DFT-PBEsol gives BeCuGaSe3 [Cc] (under biaxial strain of -0.5% in the (001) plane) an energy relative to the unstrained cell of 0.526 meV/atom and a mean in-plane stress, positive in tension of -0.790 GPa.
DFT (r2SCAN) predicts that HfTaGe [P4/nmm] (at 2.5 GPa) has a change in volume of -1.413 %.
MS0 predicts that AgCdAlTe3 [Cm] (remark: doubtful: it includes the strain energy of another functional's geometry) has a formation energy of -0.41 eV per atom.
DFT (r2SCAN) gives ordered SrMgSi0.5Ge0.5 [Pmma] a density of states within about 0.4 eV of the Fermi level of 0.081 states/eV per atom and an energy relative to the P4mm order of -0.053 meV/atom.
rev-vdW-DF2 gives H3CdSBr3 [P1] (at the lattice parameters of H3CdSI3) (remark: doubtful) a hole mass (harmonic mean over directions) of 1.838 m_e.
In experiments on WSi2 (MoSi2-type, C11b, I4/mmm), the formation enthalpy is -92 kJ/mol (298 K). DFT (r2SCAN) predicts that tungsten disilicide (WSi2) [Cmcm] has a formation energy of 0.00 eV per atom.
PBEsol+DMFT gives NbCoNiAl [F-43m] (under biaxial strain of -1% in the (001) plane) a largest lasting moment of a d shell in the paramagnet of 0.433 μB, a largest instantaneous moment of a d shell of 1.716 μB and a mass enhancement of the quasiparticles of 1.528.
vdW-DF predicts that Y2ScIrAl3Sn2 [Amm2] (at the lattice parameters of Y2ScIrGa3Sn2) has a density of states within about 0.2 eV of the Fermi level of 0.284 states/eV per atom.
Experimentally, Ti (P63/mmc) has a volume of 17.64 Å³/atom (diffraction). HSE12s predicts that omega-titanium has a volume of 16.9 Å³ per atom.
HSE06+D3(BJ) gives NbZr2Se3Te2S [Cm] (remark: doubtful: it includes the strain energy of another functional's geometry) a formation energy of -1.16 eV per atom.
MACE-MPA-0 (machine-learned potential) predicts that Ba2Bi2Se7 [Imma] has a shear modulus (Hill average) of 9.69 GPa, a Young's modulus (Hill average) of 26.91 GPa, a Poisson's ratio (Hill average) of 0.388, a longitudinal speed of sound in a polycrystal of 3.063 km/s, a transverse speed of sound in a polycrystal of 1.309 km/s and an elastic Debye temperature of 137.0 K.
DFT (r2SCAN) gives K2Cu3Br5 [C2/m] a computed smallest direct gap of 1.888 eV.